Calculated properties

PBEsol predicts that RbBaSb (P4/nmm) has an elastic constant C33 of 28.58 GPa, an elastic constant C44 of 5.20 GPa, a Poisson's ratio (Hill average) of 0.309, a longitudinal speed of sound in a polycrystal of 2.591 km/s, a transverse speed of sound in a polycrystal of 1.362 km/s and an elastic Debye temperature of 123.6 K. MACE-MPA-0 (machine-learned potential) predicts that rhombohedral Pb3Se3TeZn (R3m, rhombohedral) (remark: without LO-TO splitting) has a top optical phonon of 158 cm⁻¹. r2SCAN predicts that tetragonal aluminum tantalate (I41md, tetragonal) has an energy of formation of -3.2 eV per atom. SG4 gives Zn4GaSi (Pmmm) a calculated band gap of 0.0 eV. r2SCAN gives rhombohedral La2PtTe (R-3m, rhombohedral) a volume of 31 Å³ per atom. mBEEF gives PbZrO3 (R-3) (remark: doubtful: it relaxed to a cell whose proportions differ from the given one's by over 8%) an energy of formation of -2.7 eV per atom. PET-OMat-S (machine-learned potential) predicts that zincblende cadmium telluride (+3% uniaxial strain along [001]) has a volume of 37 Å³ per atom. As measured, unstrained CdTe (F-43m) has a volume of 34.01 Å³/atom (diffraction). PBEsol predicts that tetragonal Ac2Br2SSe (P-4m2, tetragonal) has a bulk modulus of 48 GPa. PBEsol predicts that trigonal NaRhSe2 (P-3m1, trigonal) has a mean electron mass of 0.26 electron masses. HSE06 gives monoclinic Cl4SeTe3Zr2 (Cm, monoclinic) (+3% shear strain between [100] and [010]) (remark: without LO-TO splitting) a top optical phonon of 288 cm⁻¹. GFN1-xTB (tight binding) predicts that orthorhombic As2Ga4InP3 (Imm2, orthorhombic) has an elastic Debye temperature of 320.5 K. EAM (force field) predicts that orthorhombic Ag2PdPt5 (Amm2, orthorhombic) has a transverse speed of sound in a polycrystal of 1.805 km/s and an elastic Debye temperature of 245.2 K.